{"formula": "ZnCdSSe", "sg": "Pm", "case": "-2% uniaxial strain along [010]", "xc": "r2SCAN", "electron effective mass m* [m0]": 0.14}
{"formula": "AsGaInSb", "sg": "Pmm2", "xc": "PET-OMAD-S (machine-learned potential)", "remark": "without LO-TO splitting", "maximum zone-center phonon frequency (no LO-TO splitting) [cm⁻¹]": 219}
{"formula": "InGa3N4", "sg": "P3m1", "xc": "PBEsol", "calculated Eg (direct) [eV]": 0.677, "experimental value": "In0.25Ga0.75N (alloy, wurtzite, P63mc): band gap = 2.71 eV (film, spectroscopic ellipsometry)"}
{"formula": "Hf3N4Ta", "sg": "R-3m", "case": "under 1.5 GPa pressure", "xc": "r2SCAN", "volume per atom [A^3/atom]": 11}
{"formula": "CoMo", "sg": "R-3m", "xc": "LDA", "remark": "not the ground state", "total magnetic moment per atom [μB per atom]": 0.1}
{"formula": "In4N6ScY", "sg": "Cm", "xc": "PBEsol", "remark": "doubtful", "mh* (harmonic average over directions) [m0]": 3.380}
{"formula": "Al3BiO6", "sg": "Cm", "xc": "PBE", "formation enthalpy [eV atom⁻¹]": -2.4}
{"formula": "HfNb2O9Pb3", "sg": "Cmmm", "xc": "MACE-MPA-0 (machine-learned potential)", "minimum optical phonon frequency ω_min at the Γ point (imaginary modes negative) [cm⁻¹]": -60.09}
{"formula": "GeC5Si2", "sg": "Cm", "xc": "GFN1-xTB (tight binding)", "volume per atom [A^3/atom]": 10}
{"formula": "Co3Ni2Pd2", "sg": "R3m", "xc": "PET-OMat-S (machine-learned potential)", "elastic tensor component C44 [GPa]": 67.71}
{"formula": "Hf2O5Zn", "sg": "Cmcm", "xc": "SevenNet-l3i5 (machine-learned potential)", "minimum optical phonon frequency ω_min at the Γ point (imaginary modes negative) [cm⁻¹]": 30.88}
{"formula": "TiV3Co4Si4", "sg": "Pm", "case": "+1.6% uniaxial strain along [100]", "xc": "PBEsol", "density of states N(E) averaged over approximately EF ± 0.4 eV [states/eV per atom]": 0.745, "strain energy per atom [meV/atom]": 2.297, "axial stress under uniaxial loading (tensile positive) [GPa]": 3.960}
{"formula": "C3Ge3NbSi5", "sg": "P3m1", "case": "(0001)-plane biaxial strain: +1.2%", "xc": "rSCAN", "density of states N(E) averaged over approximately EF ± 0.4 eV [states/eV per atom]": 0.248}
{"formula": "Ca3SeTe2", "sg": "P-6m2", "xc": "rev-vdW-DF2", "volume per atom [A^3/atom]": 30}
{"formula": "Cu2GaInSe4", "sg": "I-4", "case": "(001)-plane biaxial strain: -2.4%", "xc": "PET-OMat-S (machine-learned potential)", "strain energy per atom [meV/atom]": 5.702, "mean biaxial stress (tension positive) [GPa]": -1.619}
{"formula": "Pb2Rh", "sg": "I4/mcm", "xc": "r2SCAN", "calculated density [g/cm³]": 12.88, "⟨dNN⟩ [Å]": 2.912, "unit-cell parameter a [Å]": 6.736, "unit cell dimension c [Å]": 5.882, "average distance from the Pb site to its 15 nearest neighbors [Å]": 3.366, "experimental value": "a = 6.65, c = 5.85 Å (CuAl2 type (C16))"}
{"formula": "cubic Laves phase MgZn2", "xc": "SevenNet-l3i5 (machine-learned potential)", "volume per atom [A^3/atom]": 17, "experimental value": "MgZn2 (P63/mmc): volume = 16.23 Å³/atom (diffraction)"}
{"formula": "W2Mo2Se7Te", "sg": "Cm", "case": "+1.5% biaxial strain in the (100) plane", "xc": "r2SCAN+rVV10", "strain energy per atom [meV/atom]": 6.321, "mean biaxial stress (tension positive) [GPa]": 3.112}
{"formula": "HfSnS2Te2", "case": "sheet", "xc": "r2SCAN", "remark": "doubtful", "work function φ [eV]": 5.5}
{"formula": "Al2CoCu", "sg": "P3m1", "xc": "EAM (force field)", "remark": "doubtful: it relaxed to a cell whose proportions differ from the given one's by over 8%", "G_Hill [GPa]": 33.91, "Hill-averaged Young's modulus [GPa]": 90.28, "elastic tensor component C11 [GPa]": 131.2, "elastic tensor component C12 [GPa]": 72.78, "elastic tensor component C13 [GPa]": 58.99, "elastic tensor component C33 [GPa]": 158.3}
{"formula": "Nb", "sg": "Im-3m", "xc": "r2SCAN", "density of states N(E) averaged over approximately EF ± 0.2 eV [states/eV per atom]": 1.450, "mean Fermi velocity ⟨vF⟩ [10⁵ m/s]": 5.829}
{"formula": "Ge2O6Ti", "sg": "C2", "xc": "MACE-MPA-0 (machine-learned potential)", "minimum optical phonon frequency ω_min at the Γ point (imaginary modes negative) [cm⁻¹]": 72.32}
{"formula": "PbZnS2", "sg": "P3m1", "xc": "r2SCAN+rVV10", "formation enthalpy [eV atom⁻¹]": -0.7}
{"formula": "GeO4Ti", "sg": "Cmmm", "xc": "WC", "calculated Eg (direct) [eV]": 1.211}